Computed values

W4VN5 (space group No. 87), under 3 GPa / DFT-PBE / magnetization M 0.22 μ_B/atom
B2 nickel monoaluminide / DFT-PBE / mean density of states in a window of roughly ±0.2 eV centred on EF 0.421 states/eV per atom / average electron speed at the Fermi level 7.318 10⁵ m/s / shear modulus (VRH average) 72.90 GPa / Hill-averaged Young's modulus 189.7 GPa / single-crystal elastic constant C11 206.2 GPa / single-crystal elastic constant C12 135.4 GPa [lab value: shear modulus = 76 GPa, Young's modulus = 206 GPa (B2), C11 = 211.5 GPa (single crystal), C12 = 143 GPa (B2, single crystal, 298 K)]
TaMo (space group No. 65), strained +2.4% in shear between [100] and [010] / DFT-PBEsol / mean density of states in a window of roughly ±0.2 eV centred on EF 0.718 states/eV per atom / average electron speed at the Fermi level 6.527 10⁵ m/s
WGa3 (space group No. 139) / DFT-PBE (remark: without LO-TO splitting) / top zone-centre optical mode 199 cm-1
ZnSnCSe (space group I212121) / PBE+D3 / shear modulus (VRH average) 37.06 GPa / Hill-averaged Young's modulus 95.98 GPa
GaAl2Br9 (space group P-3m1) / PET-MAD-S 1.6 (machine-learned potential) / minimum optical phonon frequency ω_min at the Γ point (imaginary modes negative) -108.8 cm-1
CsCl-type ZrRu, +2.4% equibiaxial strain in (001) / DFT-r2SCAN (remark: without LO-TO splitting) / top zone-centre optical mode 174 cm-1
Al4P2AsSb (space group No. 160) / GFN1-xTB (tight binding) (remark: without LO-TO splitting) / top zone-centre optical mode 455 cm-1
HfTaN2 (space group P-6m2), at 4 GPa / DFT-PBEsol (remark: without LO-TO splitting) / top zone-centre optical mode 678 cm-1
AlB2-type hafnium diboride, uniaxially strained by +0.8% along [0001] / SCAN / mean density of states in a window of roughly ±0.2 eV centred on EF 0.096 states/eV per atom / strain-induced change in total energy 0.655 meV atom⁻¹ / tension-positive uniaxial stress 3.322 GPa
GaAlAsBi (space group I212121) / DFT-r2SCAN / shear modulus (VRH average) 34.48 GPa / Hill-averaged Young's modulus 86.04 GPa / Voigt-Reuss-Hill Poisson ratio ν_VRH 0.248 / polycrystalline longitudinal sound velocity 4.193 km s⁻¹ / S-wave velocity of the polycrystalline material 2.428 km s⁻¹
NaCl-type cuprous chloride / GW (G0W0@PBEsol) / calculated bandgap 1.51 eV [lab value: CuCl (F-43m): band gap = 3.4 eV (0 K)]
zinc-blende GaN (space group F-43m), +0.8% biaxial strain in the (001) plane / DFT-PBEsol (remark: without LO-TO splitting) / top zone-centre optical mode 530 cm-1 [lab value: unstrained GaN (F-43m): highest zone-centre phonon = 552 cm⁻¹]
Cs4H4Se3SO16 (space group No. 1) / DFT-PBEsol / electron effective mass 0.75 m_e
zinc telluride (ZnTe) (space group No. 186) / PET-MAD-S 1.6 (machine-learned potential) (remark: without LO-TO splitting) / top zone-centre optical mode 196 cm-1 [lab value: ZnTe (zinc blende, F-43m): highest zone-centre phonon = 177 cm⁻¹ (single crystal, 300 K, off-resonance Raman)]
NaBiSn2O6 (space group No. 99) / DFT-PBE / ΔHf -1.45 eV per atom
FeCo3 (space group No. 25) / DFT-PBE / mean density of states in a window of roughly ±0.2 eV centred on EF 1.123 states/eV per atom / average electron speed at the Fermi level 2.159 10⁵ m/s / electron spin polarization in an energy window around EF -70.27 % / highest spin moment of any atom 2.488 μB
HgZnSe2 (space group P3m1) / PET-OMat-S (machine-learned potential) (remark: without LO-TO splitting) / top zone-centre optical mode 194 cm-1
Mg2ZrO4 (space group No. 227) / DFT (LDA) / ΔHf -3.31 eV per atom
bcc antimony / DFT-r2SCAN / theoretical density 7.543 g/cm³ / ⟨dNN⟩ 3.266 Å / lattice parameter a 3.771 Å / average distance from the Sb site to its 14 nearest neighbors 3.482 Å [lab value: Sb (grey, R-3m): density = 6.68 g/cm³ (293 K)]
Ga4PAs3 (space group No. 7), +3% equibiaxial strain in (010) / DFT-r2SCAN / harmonic average of the effective mass of holes over crystal directions 0.121 m_e
V8CN (space group No. 123), under 6 GPa / WC / mean density of states in a window of roughly ±0.2 eV centred on EF 1.252 states/eV per atom
bismuth niobate (BiNbO4) (space group No. 119), under 15 GPa / DFT-PBE / relative volume change -8.444 %
Pb2SiC (space group No. 8) / PET-OMAD-S (machine-learned potential) (remark: without LO-TO splitting) / top zone-centre optical mode 753 cm-1
PdBrCl (space group No. 9) / rev-vdW-DF2 / calculated bandgap 0.59 eV
Pb3CdSeTe3 (space group No. 47), uniaxially strained by -3.6% along [010] / DFT-PBE (remark: doubtful) / strain-induced change in total energy 15.92 meV atom⁻¹
m-hafnium dioxide / DFT-PBEsol (remark: doubtful) / harmonic average of the effective mass of holes over crystal directions 2.622 m_e
CaPbZr2O6 (space group No. 38), under 16 GPa / DFT-PBEsol / electron effective mass 0.76 m_e
indium vanadate (InVO4) (space group No. 88) / DFT-r2SCAN / electron effective mass 1.19 m_e
InAl2As3 (space group No. 119) / GFN1-xTB (tight binding) (remark: doubtful: it relaxed to a cell whose proportions differ from the given one's by over 8%) / volume per atom 23.0 Å³ per atom
LaZnSbO (space group P4/nmm) / HSEsol / calculated bandgap 0.61 eV
ZnV2O6 (space group C2) / DFT-PBEsol (remark: doubtful) / lattice parameter a 9.896 Å / longest center-to-vertex distance in the Zn coordination polyhedron 1.954 Å